According to rev-vdW-DF2, 2H-SnS2 has a calculated maximum bandgap in the neighbourhood of the Fermi energy of 1.157 eV and a calculated E_LUMO − E_HOMO of 1.157 eV. In the lab, it shows a band gap of 2.22 eV (CdI2 type, single crystal, 300 K, indirect, allowed transitions, optical absorption).
According to GGA-PBEsol, L10 NiPt in P4/mmm has a density of states N(E) averaged over approximately EF ± 0.4 eV of 1.518 states/eV per atom, a spin polarization near the Fermi level of -32.71 % and a maximum local spin moment of 0.683 Bohr magnetons. Measurements on Ni0.5Pt0.5 (alloy, Fm-3m) find an ordered moment of 0.28 μB (for Ni, magnetic diffuse neutron scattering).
According to r²SCAN, iron substituting for silicon in beta1-Ni3Si (sublattice concentration 1/8) has a lattice parameter a of 3.471 angstrom, a mean dopant–neighbour distance over the 12 closest atoms of 2.474 angstrom and a relative variation of the volume per atom of 0.610 %.
At the PBE0 level, cadmium substituting for copper in CuLi5O4 in No. 12 (sublattice concentration 1/7) shows a calculated maximum bandgap in the neighbourhood of the Fermi energy of 2.450 eV, a calculated E_LUMO − E_HOMO of 2.450 eV, a total spin moment per cell of 1 Bohr magnetons and a maximum local spin moment of 0.204 Bohr magnetons.